According to DFT-r2SCAN, CaZr(BO$_{3}$)$_{2}$ (calcium zirconium borate) in R-3, #148 has a formation energy from the elements of -3.2 eV atom⁻¹.
According to DFT-r2SCAN, ThAg$_{2}$Cd in Fm-3m, #225 has a formation energy from the elements of -0.2 eV atom⁻¹.
According to r²SCAN with independent particles and HSE06's gap, where absorption reaches 1 per μm, HgAsO$_{3}$ in P-31m, #162 (remark: by direct transitions alone, 0.36 eV above the indirect gap) has a photon energy at which the absorption coefficient reaches 1 μm⁻¹ of 2.89 eV.
At the r²SCAN+rVV10 level, W$_{2}$XeS$_{4}$ in P-6m2, #187 shows a CBM effective mass of 0.46 m_e.
At the DFT-r2SCAN level, LaPt$_{2}$Sn$_{2}$ in P4/nmm, #129 shows a volume of 23 Å3/atom.
At the r²SCAN+rVV10 level, Ra$_{2}$ZrSe$_{4}$ in Pnma, #62 shows a magnetic moment per atom of 0.0 μB/atom.
According to r²SCAN+D4, ScSI in Pmmn, #59 has a volume of 30 Å3/atom.
According to a learned potential, at 300 K with vibrations, on a structure that the potential relaxed and DFT didn't, LaPdSn in Imm2, #44 has a vibrationally corrected equilibrium volume at room temperature (machine learning interatomic potential) of 24.19 Å3/atom.
According to r²SCAN+rVV10, In2(CH3)4(B12H12) in P-1 has a frequency of the highest optical mode at q = 0 neglecting LO–TO splitting of 3164 1/cm, a phonon frequency ω of the strongest Raman-active mode with 700 < ω < 1400 cm⁻¹ of 758 1/cm, a Raman efficiency of the most intense line between 700 and 1400 cm⁻¹ of 141.4 10⁻⁹ per cm and steradian, a combined scattering efficiency of all Raman peaks from 700 to 1400 cm⁻¹ (longitudinal optical phonons omitted) of 367.4 10⁻⁹ per cm and steradian and a fraction of the full spectrum's integrated Raman intensity due to the strongest line from 700 to 1400 cm⁻¹ of 9 %.
At the DFT-r2SCAN level, Ca$_{2}$Rh$_{5}$B$_{4}$ in Fmmm, #69 shows a calculated E$_{g}$ of 0.0 eV.
At the r²SCAN+rVV10 level, KCuSe in P6$_{3}$/mmc, #194 (remark: without LO-TO splitting) shows a highest-frequency Γ mode without LO–TO splitting of 197 1/cm.
According to r²SCAN+rVV10, averaged at 300 K, CsHgCl$_{3}$ in I4/mcm, #140 has a ⟨m$_{h}$*⟩ of 0.63 m_e.
At the PBEsol, Reuss's bound at 300 K level, Li3NdBi2 in P-3m1 shows a PBEsol-calculated K$_{Reuss}$ at room temperature of 38 GPa.
At the r²SCAN+rVV10 level, KSnBiAs$_{2}$ in P3m1, #156 shows a density ρ of 5.73 g cm⁻³, a formation energy ΔE$_{cp}$ relative to the most competing phases of 19 meV/atom and a cohesive energy E$_{c}$ of 2.93 eV atom⁻¹.
According to DFT-r2SCAN, Ni$_{3}$Si$_{7}$P$_{10}$ in C222, #21 has a density ρ of 3.28 g cm⁻³, a formation energy ΔE$_{cp}$ relative to the most competing phases of 28 meV/atom, a cohesive energy E$_{c}$ of 4.31 eV atom⁻¹ and a density of states at the Fermi level of 0.10 per eV per atom.
At the DFT-r2SCAN level, CeIr in Cmcm, #63 shows a ρ(300 K) of 17 μΩ·cm.
At the optB86b-vdW level, Na$_{2}$CuP in Cmcm, #63 shows a volume of 19 Å3/atom. As measured, it has a volume of 20.05 Å³/atom (diffraction).
According to Boltzmann equation in r²SCAN, SmCuS$_{2}$ in P2$_{1}$/c, #14 (temperature: 300) has a Tr(κ$_{L}$)/3 at room temperature from DFT (r2SCAN) and the Boltzmann transport equation of 1.69 W/m-K, a κ$_{lat}$ along the lowest-conductivity axis (T = 300 K, r²SCAN) of 1.57 W/m-K, a lattice thermal conductivity anisotropy κ$_{max}$/κ$_{min}$ at room temperature (r2SCAN) of 1.2, a mode-averaged phonon linewidth normalized by frequency at room temperature with the r2SCAN meta-GGA of 4.6 % and an off-diagonal share of the lattice thermal conductivity at room temperature from r2SCAN Boltzmann transport of 15 %.
According to DFT-r2SCAN, LuScRuPt in F-43m, #216 has a ρ$_{ph}$(300 K) along the best-conducting direction (r2SCAN) of 3.94 μΩ·cm, a maximum-to-minimum directional resistivity ratio from the r²SCAN functional of 1, a phonon-limited resistivity at 77 K from the Ziman formula (r2SCAN) of 0.66 μΩ·cm, a phonon-limited temperature coefficient of resistivity α (r2SCAN, 300 K) of 0.36 % per K, a τ$_{Drude}$(300 K) of 66.5 fs and a ħω_p (r²SCAN) of 4.32 eV.
According to r²SCAN+D4, Li$_{2}$CN$_{2}$ (dilithium cyanamide) in I4/mmm, #139 (remark: without LO-TO splitting) has a highest-frequency Γ mode without LO–TO splitting of 2063 1/cm. Measurements on it find a highest zone-centre phonon of 2035 cm⁻¹ (powder, diffuse-reflectance FTIR).
At the rev-vdW-DF2 level, CsSb4O6I in P6/mmm shows a volume of 24 Å3/atom.
At the DFT-r2SCAN level, Sr2GeP4 in I-42d shows a CBM effective mass of 1.11 m_e.
According to DFT-r2SCAN, CsBr$_{4}$Cl in Cmcm, #63 has a r2SCAN high-frequency relative permittivity of 3.90.
According to DFT-r2SCAN, SrGeS2 in P21/m has a formation energy from the elements of -1.4 eV atom⁻¹.
According to r²SCAN with independent particles and HSE06's gap, where absorption reaches 1 per μm, SrCa$_{2}$Mg$_{6}$N$_{6}$ in P-3m1, #164 has a photon energy at which the absorption coefficient reaches 1 μm⁻¹ of 3.15 eV.
According to an independent-particle absorption spectrum (r²SCAN, shifted to HSE06's gap), sulvanite-type Cu3TaS4 in P-43m has a birefringence Δn at 589 nm of 0.000, a refractive index at a wavelength of 589 nm of 2.62 and a calculated absorption onset relative to the band gap of 0.53 eV. Experiment gives Cu3TaS4 (P-43m) a refractive index of 2.45 (film, at 477 nm, optical interference fringes).
According to DFT-r2SCAN, ordered Cd$_{0.2}$Zn$_{0.8}$Se in I-4m2, #119 has a formation energy from the elements of -0.8 eV atom⁻¹.
At the DFT-r2SCAN level, AgCd$_{4}$P$_{3}$ in P4/mmm, #123 shows a magnetic moment per atom of 0.0 μB/atom.
At the DFT-r2SCAN level, Ta2BCl2 in P-3m1 shows a volume of 18 Å3/atom.
According to r²SCAN+rVV10, HfTe$_{3}$ (hafnium tritelluride) in P2$_{1}$/m, #11 has a degree of current spin polarization (negative when minority-spin dominated) of 0.0 %, an rms Fermi velocity of 6.90 10⁵ m/s, a smallest principal value of the plasma frequency tensor of 0.79 eV, a ρλ of 30.1 10⁻¹⁶ Ω m², a minimum ρλ over the transport axes of 13.7 10⁻¹⁶ Ω m² and a ρλ along the worst axis of 320.7 10⁻¹⁶ Ω m².
At the DFT-PBEsol level, Zr$_{2}$NH in P3m1, #156 shows a magnetic moment per atom of 0.0 μB/atom.
According to r²SCAN+rVV10, RbMgAlF$_{6}$ in Imma, #74 has a minimum optical phonon frequency at q = 0 of 31 1/cm and a highest Γ-point phonon frequency including LO–TO splitting of 723 1/cm.